HSE06 hybrid DFT gives Ca5P3H (No. 193) a calculated band gap of 1.33 eV.

HSE06 hybrid DFT gives AgHgPuO5 (No. 15) a calculated band gap of 1.86 eV.

When Ag2CO3 (monoclinic, P21/m) is measured, the band gap is 2.36 eV (powder, UV-vis diffuse reflectance). HSE06 hybrid DFT predicts that Ag2CO3 (No. 159) has a calculated band gap of 2.25 eV.

HSE06 hybrid DFT gives Tl2MnTi2Se6 (No. 12) a calculated band gap of 0.71 eV.